Computed values

When TaAs (space group R3m) is calculated with GGA-PBEsol, the product of resistivity and electron mean free path in the ab plane is 16.50 10⁻¹⁶ Ω m² and the product of resistivity and electron mean free path along the c direction is 34.82 10⁻¹⁶ Ω m².
We ran RPA@r2SCAN on MgNb2B6 (space group P6/mmm) and found that its formation energy from the elements is -0.61 eV per atom.
We ran GGA-PBEsol on Ir4GeSi (space group P4/mmm) and found that its average volume per atom is 15.1 Å3/atom.
We ran GGA-PBEsol on Ga5N2As3 (space group R3m) (fixed Ga5N2P3 cell) and found that its average DOS within approximately ±0.2 eV of the Fermi level is 0.059 states/eV per atom.
When Sc3ZnC (space group Pm-3m) is calculated with r²SCAN (remark: without LO-TO splitting), the highest optical phonon frequency at Γ is 421 1/cm.
We ran HSE on Sr3CaO4 (space group Pm-3m) and found that its average volume per atom is 16.4 Å3/atom.
When MgTl2Te4 (space group R-3m) is calculated with HSE06+D3(BJ), the average volume per atom is 33.0 Å3/atom.
We ran SevenNet-l3i5 (machine-learned potential) on L12 VNi3 and found that its VRH shear modulus G is 62.61 GPa, its aggregate Young's modulus Y (VRH) is 171.5 GPa, its elastic stiffness coefficient c11 is 287.2 GPa, its elastic stiffness coefficient c12 is 184.8 GPa, its elastic stiffness coefficient c44 is 71.62 GPa and its ν_H is 0.369.
When C2HgN2S2 (C2/m) at ambient pressure is measured, the volume is 20.12 Å³/atom (diffraction). We ran HSE06+D3 on C2HgN2S2 (space group C2/m) (under 0.5 GPa) and found that its average volume per atom is 19.8 Å3/atom.
When LaTiSi (space group P4/nmm) is calculated with GGA-PBEsol, the formation energy from the elements is -0.60 eV per atom.
We ran GGA-PBEsol on Bi2O2Te (space group I4/mmm) (+3% uniaxial strain along [001], other dimensions held) (remark: without LO-TO splitting) and found that its highest optical phonon frequency at Γ is 388 1/cm.
When Cu3PtNi2 (space group P3m1) is calculated with HSE, the calculated E_g is 0.00 eV.
We ran GGA-PBEsol on AgAlSeTe (space group Cc) and found that its Debye temperature from elastic wave velocities is 206.4 K.
We ran GGA-PBEsol on Li2Sr2BrCl5 (space group P1) and found that its lowest optical phonon frequency at Γ (imaginary shown as negative) is 69.58 1/cm, its relative permittivity ε_r (electronic contribution, averaged over directions) is 3.025 and its mean long-wavelength refractive index is 1.739.
We ran MS2 on RbLi2SbBr6 (space group R-3) and found that its formation energy from the elements is -1.35 eV per atom.
We ran AM05 on AuFeI4 (space group I-4) (remark: not the ground state) and found that its magnetic moment per atom is 0.80 μB/atom.